YCo2NiGa4 (R-3m) / r²SCAN / density of states within about 0.2 eV of the Fermi energy: 0.521 states/eV per atom
NbMn3Te4 (P-43m) / r²SCAN / net magnetic moment μ: 1.50 Bohr magnetons per atom
Fe7Ni (Pmmm), -1.5% biaxial strain in the (001) plane / EAM (force field) / average volume per atom: 11.2 Å³ per atom
rhombohedral Co3Ni2AgIn2 (R3m) / r²SCAN / average volume per atom: 14.2 Å³ per atom
C6H2B2Cl2O4 (P-1) / HSE06+D3(BJ) / calculated band gap: 4.48 eV
tetragonal zirconium silicon sulfide (P4/nmm), (110)-plane biaxial strain: -3% / r²SCAN / calculated band gap: 0.00 eV; vs expt.: unstrained ZrSiS (tetragonal layered, P4/nmm): band gap = 0 eV (metallic, no gap)
LiCd2GaS4 (I-4) / r²SCAN / CBM effective mass: 0.23 m₀
tetragonal Ag2InSbSe4 (I-4m2), (001)-plane biaxial strain: +0.5% / r²SCAN / strain perpendicular to the (001) plane: -0.424 %
cubic Nb4Mn4Ni4Tl3Ga (P-43m), constrained to the Nb4Mn4Ni4Al3Ga lattice / HISS / density of states within about 0.4 eV of the Fermi energy: 0.442 states/eV per atom
SrRuTeO6 (P-31m) / N12 / energy relative to the ordered P312 structure: 122.1 meV per atom
triclinic TaV3Pd4 (P-1) / PET-OMAD-S (machine-learned potential) / modulus of rigidity (Hill average): 51.94 GPa / E_VRH: 143.6 GPa / max. Γ phonon freq. (computed cell): 281.3 cm⁻¹ / isotropic Poisson ratio (VRH): 0.383 / speed of sound (longitudinal, polycrystalline): 5.003 km/s / polycrystalline shear wave velocity: 2.182 km/s
Rh5Sn3 (Cmmm) / r²SCAN / density of states within about 0.2 eV of the Fermi energy: 0.529 states/eV per atom
FeTe (Fm-3m), on the lattice of GaTe / GGA-PBEsol / density of states within about 0.2 eV of the Fermi energy: 2.761 states/eV per atom / Fermi velocity averaged over the Fermi surface: 1.763 10⁵ m/s / electron spin polarization in an energy window around E_F: -79.88 % / maximum local spin moment: 3.218 μB; vs expt.: unstrained FeTe (P4/nmm): ordered moment = 2.3 μB (for Fe, approximate)
cubic Ga4PBi3 (P-43m), constrained to the Ga4AsBi3 lattice / TASK / density of states within about 0.2 eV of the Fermi energy: 0.018 states/eV per atom
4H-SiC (P63mc) / MS2 / reciprocal of the direction-averaged inverse hole effective mass: 0.619 m₀; vs expt.: hole mass = 1 m_e (4H, 300 K)
tetragonal BeCdSe2 (I-42d) / r²SCAN / bulk modulus: 64 GPa
triclinic SnSeTe (P1) / HSE06+D3(BJ) / calculated band gap: 0.00 eV
ZnAl2O4 spinel (Fd-3m), -1% uniaxial strain along [110] / r²SCAN / average volume per atom: 9.4 Å³ per atom; vs expt.: unstrained ZnAl2O4 (Fd-3m): volume = 9.44 Å³/atom (diffraction)
tetragonal SrPt2PbGe (P4/nmm) / HSE06 (remark: doubtful: it includes the strain energy of another functional's geometry) / enthalpy of formation: -0.77 eV/atom
tetragonal Ti3Cu4 (I4/mmm), (001)-plane biaxial strain: -1.2% / r²SCAN / strain perpendicular to the (001) plane: 1.279 %
tetragonal Pt5InGe (P4/mmm), (001)-plane biaxial strain: +1.5% / r²SCAN / unit-cell parameter a: 4.051 angstrom / lattice parameter c: 7.058 angstrom / volumetric mass density: 16.67 g cm⁻³ / average distance from each atom to its closest neighbor: 2.621 angstrom / distance from indium to the closest atom in its first coordination shell: 2.861 angstrom / longest In–neighbour distance in the first coordination sphere: 2.865 angstrom
orthorhombic Ag2Te2O7 (Imma), (001)-plane biaxial strain: +0.75% / r²SCAN / strain energy per atom: 0.905 meV per atom / avg. in-plane stress (+ = tension): 1.682 GPa
orthorhombic MnFePtNi5 (Amm2), under uniaxial strain of +3% in the [100] direction, other dimensions fixed / HSE06 / net magnetic moment μ: 1.44 Bohr magnetons per atom
rhombohedral silicon monophosphide (R3m) / HSE06+D3(BJ) / calculated band gap: 0.51 eV; vs expt.: SiP (Cmc21): band gap = 1.71 eV